DFT results

Within PBEsol+D3, Al4P2AsSb (R3m) is found to have a ΔEf of -0.37 eV/atom. Zn4SnSiO8 (P2/m) was studied in DFT (PBE), where its ΔEf equals -1.60 eV/atom. La2YAl3O9 (Cmmm) was studied in LAK (remark: doubtful: it includes the strain energy of another functional's geometry), where its ΔEf equals -3.62 eV/atom. WTeO6 (Fm-3m) was studied in r2SCAN meta-GGA (remark: doubtful: it includes the strain energy of another functional's geometry), where its ΔEf equals -1.61 eV/atom. CoNi2Si6 (P-3m1) was studied in rVV10, where its ΔEf equals -0.29 eV/atom. HgPbSeTe (R3m) was studied in PET-MAD-S 1.6 (machine-learned potential), where its ΔEf equals -0.31 eV/atom. CsGaOTe (Pmm2) was studied in DFT (PBE) (remark: doubtful: it includes the strain energy of another functional's geometry), where its ΔEf equals -0.95 eV/atom. HfN (P63/mmc) (started as P63/mmc) was studied in PET-OMAD-S (machine-learned potential), where its ΔEf equals -1.91 eV/atom. In experiments on HfN (B1, Fm-3m), the formation enthalpy is -88.2 kcal/mol (298 K). monoclinic copper germanium sulfide (Cc) was studied in DFT-LDA, where its ΔEf equals -0.45 eV/atom. When it is measured, the formation enthalpy is -213.7 kJ/mol, or -0.3691 eV/atom (298 K, EMF with Cu4RbCl3I2 solid electrolyte). Within DFT (PBE), Al4PAs2Sb (Pm) is found to have a ΔEf of -0.41 eV/atom. Within DFT (PBE), titanium dioxide (TiO2) (P6_222) is found to have a ΔEf of -2.98 eV/atom. In experiments on TiO2 (rutile, P42/mnm), the formation enthalpy is -944 kJ/mol (298 K). LaYGa2O6 (R32) was studied in MACE-MPA-0 (machine-learned potential), where its ΔEf equals -2.81 eV/atom.